DFT results

DFT-HSE06 run on gadolinium orthoaluminate perovskite, r2SCAN+D3 geometry (remark: on the structure from r²SCAN+D3, of the electrons alone, at long wavelengths) finished: refractive index = 1.98, birefringence = 0.0286
r2SCANh run on CsSc(SeO₃)₂ in Pnma finished: calculated band gap = 5.64 eV; vs experiment: optical gap = 5.2 eV (298 K, UV-vis diffuse reflectance)
BLYP run on V₂GeC in P6₃/mmc finished: formation energy = -0.38 eV/atom
CAM-B3LYP run on KI in Fm-3m, on the r2SCAN+rVV10 structure finished: calculated band gap = 7.73 eV; vs experiment: band gap = 6.3 eV (direct)